Computed values

Calculations on antiferroelectric KCN with revPBE yield an energy of formation of -0.27 eV/atom. When KCN (Fm-3m) is measured, the formation enthalpy is -114 kJ/mol, or -0.394 eV/atom (298 K). Calculations on YAu<sub>3</sub> intermetallic (Pmmn) with SCAN yield an energy of formation of -0.86 eV/atom. With PBE+D3, we obtain for Li2In2SiSe6 (Cc) an energy of formation of -0.74 eV/atom. With HSE06, we obtain for η-AuSn<sub>4</sub> (Ccce) an energy of formation of 0.00 eV/atom. Experimentally, AuSn4 (phase not stated) has a formation enthalpy of -9.25 kcal/mol (298.15 K). Calculations on AuCu3-type TmPt<sub>3</sub> with revTPSS yield an energy of formation of -1.05 eV/atom. When TmPt3 (Pm-3m) is measured, the formation enthalpy is -364 kJ/mol (give or take 0.022, by direct synthesis calorimetry). With PBE0, we obtain for antifluorite Li<sub>2</sub>O an energy of formation of -1.90 eV/atom. In the lab, it shows a formation enthalpy of -598 kJ/mol, or -2.066 eV/atom (298 K, Kubaschewski thermochemical tables). With HSEsol, we obtain for B2 ZrRu (Pm-3m) an energy of formation of -0.87 eV/atom. Experiment gives it a formation enthalpy of -137 kJ/mol (calorimetry). Calculations on NaCl-type NdN with r2SCAN0 yield an energy of formation of -1.65 eV/atom. Experiment gives NdN (Fm-3m) a formation enthalpy of -73 kcal/mol (NaCl type).